formula  symmetry  case  observed  method  remark  result
Pt5Ag3  #166  -  -  DFT (PBEsol)  doubtful  density of states within about 0.2 eV of the Fermi level 0.676 states/eV per atom
SbGa3Se6  P21/m  -  -  rev-vdW-DF2  -  mean electron effective mass 0.36 m_e
SrMg5P4  #164  -  -  PET-OMat-S (machine-learned potential)  -  volume 21.5 Å³/atom
Mn3Sn  Fm-3m  -  Mn3Sn (hexagonal, AB-stacked breathing kagome, P63/mmc): ordered moment 3 μB (for Mn, neutron diffraction)  HSE06 hybrid DFT  not the ground state  density of states within about 0.2 eV of the Fermi level 0.540 states/eV per atom; spin polarisation near the Fermi level -64.09 %; largest spin moment on one atom 4.245 μB
Ca2AsI  #156  [0001], [1-100] shear strain component = +3.38%  -  PET-MAD-S 1.6 (machine-learned potential)  -  energy relative to the unstrained cell -0.586 meV/atom; shear stress -0.115 GPa
Pd2CuGa  #123  +1.6% (001) biaxial strain, out-of-plane dimension fixed  -  MGGAC  -  calculated band gap 0.00 eV
Mn2TiS4  #8  +1.6% (001) biaxial strain, out-of-plane dimension fixed  -  DFT (PBEsol)  -  density of states within about 0.2 eV of the Fermi level 0.769 states/eV per atom; spin polarisation near the Fermi level -25.75 %; largest spin moment on one atom 2.375 μB; energy relative to the unstrained cell 3.220 meV/atom; mean in-plane stress, positive in tension 1.355 GPa
CsHgGaF6  #149  [11-20], [1-100] shear strain component = +4.5%  -  HSE06 hybrid DFT  -  calculated smallest direct gap 5.163 eV; energy relative to the unstrained cell 1.271 meV/atom; shear stress 0.428 GPa
HgCd5S4Te2  #156  -  -  MACE-MPA-0 (machine-learned potential)  -  formation energy -0.50 eV/atom
Sr2NiO4  #139  magnetic ordering: ferromagnetic  -  r2SCAN meta-GGA  doubtful: it includes the strain energy of another functional's geometry  formation energy -2.22 eV/atom
Ag4C4N4Te3S  Pm  -  -  DFT (PBEsol)  -  shortest distance from Ag to its first shell of neighbours 2.141 Å; longest distance from Ag to its first shell of neighbours 2.172 Å
FeCo2In  #123  -  FeCo2In (Fm-3m): volume 11.67 Å³/atom (diffraction)  MACE-MPA-0 (machine-learned potential)  -  volume 13.5 Å³/atom